{"compound": "Ga2Te3", "space_group": "I41md, No. 109", "system": "phosphorus-for-tellurium substitution (P_Te) (2-fold site), 1 out of 18", "method": "HSE06", "lattice constant a [Å]": 7.709, "lattice constant c [Å]": 12.06, "mean distance from the doped site to its 2 nearest neighbours [Å]": 2.364, "change in volume per atom [%]": -0.701}
{"compound": "Ag2GeSiSr", "space_group": "I4mm, No. 107", "method": "r2SCAN", "lattice constant a [Å]": 4.417, "lattice constant c [Å]": 10.66}
{"compound": "CsCl-type AlPd", "system": "platinum-for-aluminum substitution (Pt_Al), 12.5% Pt doping", "method": "r2SCAN", "lattice constant a [Å]": 3.061, "mean distance from the doped site to its 8 nearest neighbours [Å]": 2.727, "change in volume per atom [%]": 0.904}
{"compound": "Y8As4P3S", "space_group": "R-3m", "method": "r2SCAN", "lattice constant a [Å]": 8.109, "lattice constant c [Å]": 19.86}
{"compound": "Cs2KRbTe6", "space_group": "Cm, No. 8", "method": "HSE06", "lattice constant a [Å]": 11.79, "lattice constant b [Å]": 8.720, "lattice constant c [Å]": 8.576, "density [g/cm³]": 4.354, "mean distance to the nearest neighbour [Å]": 3.173, "β of the conventional cell [°]": 90.05}
{"compound": "MgNiO2", "space_group": "Pmmm", "system": "Cu substituting for Ni, 1 in 8", "method": "r2SCAN", "lattice constant a [Å]": 2.966, "lattice constant b [Å]": 2.969, "lattice constant c [Å]": 4.149, "mean distance from the doped site to its 6 nearest neighbours [Å]": 2.112, "change in volume per atom [%]": 0.283}
{"compound": "KBH4", "space_group": "P42/nmc", "measured": "a = 4.684, c = 6.571 Å (diffraction); KBH4 (Fm-3m): density = 1.177 g/cm³", "method": "HSE06", "lattice constant a [Å]": 4.723, "lattice constant c [Å]": 6.627, "density [g/cm³]": 1.212, "mean distance to the nearest neighbour [Å]": 1.486, "shortest distance between two atoms [Å]": 1.225}
{"compound": "NbNi5", "space_group": "F-43m", "system": "W substituting for Nb, 1 in 4", "method": "r2SCAN", "lattice constant a [Å]": 6.512, "mean distance from the doped site to its 16 nearest neighbours [Å]": 2.708, "change in volume per atom [%]": -0.785}
{"compound": "BiCa2MgSb", "space_group": "Cmc21, No. 36", "method": "r2SCAN", "lattice constant a [Å]": 4.692, "lattice constant b [Å]": 17.62, "lattice constant c [Å]": 7.407}
{"compound": "S8V5", "space_group": "C2/m, No. 12", "system": "manganese-for-vanadium substitution (Mn_V) (site 3 of 3), 1 out of 10", "method": "r2SCAN", "lattice constant a [Å]": 11.23, "lattice constant b [Å]": 6.922, "lattice constant c [Å]": 8.020, "mean distance from the doped site to its 6 nearest neighbours [Å]": 2.379, "change in volume per atom [%]": 3.979}
{"compound": "CaFeIrP2", "space_group": "I-4m2, No. 119", "system": "sulfur-for-phosphorus substitution (S_P), 1 out of 10", "method": "r2SCAN", "remark": "doubtful: the cells may differ in a second way, such as a distortion that only some of them made, so their differences needn't come from the stated change", "lattice constant a [Å]": 3.853, "lattice constant c [Å]": 10.95, "mean distance from the doped site to its 5 nearest neighbours [Å]": 2.437, "change in volume per atom [%]": 7.810}
{"compound": "AuCa5Zn4", "space_group": "P4/mmm, No. 123", "method": "r2SCAN", "lattice constant a [Å]": 3.628, "lattice constant c [Å]": 18.42, "density [g/cm³]": 4.513, "mean distance to the nearest neighbour [Å]": 3.140, "shortest distance between two atoms [Å]": 3.121}
{"compound": "Ca4Bi6O13", "space_group": "Amm2", "measured": "a = 7.231 Å (powder X-ray diffraction, on the paper's own axes)", "method": "r2SCAN", "lattice constant a [Å]": 7.225, "lattice constant b [Å]": 17.48, "lattice constant c [Å]": 5.936}
{"compound": "Nb2Mn3Ge", "space_group": "R-3m", "system": "Ta substituting for Nb, 25% Ta", "method": "PBEsol", "lattice constant a [Å]": 4.816, "lattice constant c [Å]": 11.95, "mean distance from the doped site to its 16 nearest neighbours [Å]": 2.866, "change in volume per atom [%]": -0.144}
{"compound": "RhRu3Y4", "space_group": "P4/mmm, No. 123", "system": "cobalt-for-ruthenium substitution (Co_Ru) (site 2 of 3), 1 out of 12", "method": "r2SCAN", "lattice constant a [Å]": 4.801, "lattice constant c [Å]": 6.781, "mean distance from the doped site to its 8 nearest neighbours [Å]": 2.944, "change in volume per atom [%]": -0.219}
{"compound": "HfPd9Sn2", "space_group": "P4/mmm, No. 123", "method": "r2SCAN", "lattice constant a [Å]": 3.994, "lattice constant c [Å]": 11.99}
{"compound": "BiLaO2Te", "space_group": "I4mm, No. 107", "system": "germanium-for-bismuth substitution (Ge_Bi), 1 out of 5", "method": "r2SCAN", "lattice constant a [Å]": 4.090, "lattice constant c [Å]": 13.06, "mean distance from the doped site to its 4 nearest neighbours [Å]": 2.466, "change in volume per atom [%]": 2.463}
{"compound": "Y3Zr3TaN8", "space_group": "R-3m", "system": "Pb substituting for Zr, 1 in 12", "method": "r2SCAN", "lattice constant a [Å]": 6.574, "lattice constant c [Å]": 16.54, "mean distance from the doped site to its 6 nearest neighbours [Å]": 2.466, "change in volume per atom [%]": 1.580}
{"compound": "InLiO6Pb2", "space_group": "R3, No. 146", "method": "r2SCAN", "lattice constant a [Å]": 5.512, "lattice constant c [Å]": 14.61}
{"compound": "chalcopyrite CuGaSe2", "measured": "a = 5.614, c = 11.03 Å (chalcopyrite, 298 K), density = 5.56 g/cm³ (chalcopyrite)", "method": "HSE06", "lattice constant a [Å]": 5.647, "lattice constant c [Å]": 11.11, "density [g/cm³]": 5.459, "mean distance to the nearest neighbour [Å]": 2.430, "mean distance from Cu to its 4 nearest neighbours [Å]": 2.437}
{"compound": "MoN6Ta5", "space_group": "P31m, No. 157", "method": "r2SCAN", "lattice constant a [Å]": 5.192, "lattice constant c [Å]": 5.791}
{"compound": "Ga3Sb3Y10", "space_group": "P-62m, No. 189", "method": "r2SCAN", "lattice constant a [Å]": 8.757, "lattice constant c [Å]": 6.532}
{"compound": "AgAlPdPt", "space_group": "P4mm, No. 99", "method": "r2SCAN", "lattice constant a [Å]": 2.900, "lattice constant c [Å]": 7.192}
{"compound": "BaAu2GaSi", "space_group": "Cmme", "system": "Ag substituting for Au (4-fold site), 1 in 12", "method": "r2SCAN", "lattice constant a [Å]": 6.454, "lattice constant b [Å]": 6.469, "lattice constant c [Å]": 10.52, "mean distance from the doped site to its 4 nearest neighbours [Å]": 2.712, "change in volume per atom [%]": 0.122}